DFT results

rhombohedral Nd2BeTiO6 [R-3, rhombohedral] | r²SCAN (remark: 4f moments left out) | net moment 0.00 μB/atom
rhombohedral ScBe3AlC3 [R3m, rhombohedral], (10-17) face | r²SCAN (remark: may be polar) | surface energy 1.93 J/m2
Ge: germanium with 2 C added and 3 Ge removed, structure 9bc8b5 | Our DFT code (PBEsol) | energy from the start -0.25 eV
monoclinic PtSnSb [P2/m, monoclinic] | r²SCAN | density 10.17 g/cm³ | energy above competing phases 22 meV/atom | cohesive energy 4.30 eV/atom | states at Fermi level 0.46 per eV per atom
orthorhombic ZnSnAs2P12 [Pnma, orthorhombic], anion: P | r²SCAN | energy of hydrolysis to PH3 -0.53 eV per H₂O
monoclinic Ba2CoMnO6 [C2/m, monoclinic] | r²SCAN+U | density 5.94 g/cm³ | energy above competing phases 4 meV/atom
trigonal PtBi2 [P-3m1, trigonal] | r²SCAN | density 12.32 g/cm³ | energy above competing phases 54 meV/atom | cohesive energy 3.64 eV/atom | states at Fermi level 0.58 per eV per atom; vs observed: PtBi2 (pyrite, Pa-3): density 13.526 g/cm³ (298 K)
11% ZnSe-alloyed ZnTe:P (N_P = 10^17.62 cm⁻³, T_growth = 1000 °C, anion share = 0.27) | VASP (PBEsol) (remark: in holes, at the solubility limit) | log10 of the doping limit per cm³ 20.22
rhodium deposited at 0.02 monolayers per second on the (100) face of rhodium at 500 K | GGA-PBE | terrace barrier 0.912 eV | descent barrier 1.21 eV
Y2O2(CN2) [P-3m1] | r²SCAN | density 4.26 g/cm³ | energy above competing phases -66 meV/atom | cohesive energy 6.84 eV/atom
monoclinic LiGaCl4 [P2_1/c, monoclinic] | r²SCAN | depth of the self-trapped hole's level 2.91 eV | hole self-trapping energy 1.13 eV
tetragonal ThGa2 [I4_1/amd, tetragonal] | GGA-PBE | volume 22.4 Å³/atom; vs observed: volume 22.10 Å³/atom (diffraction)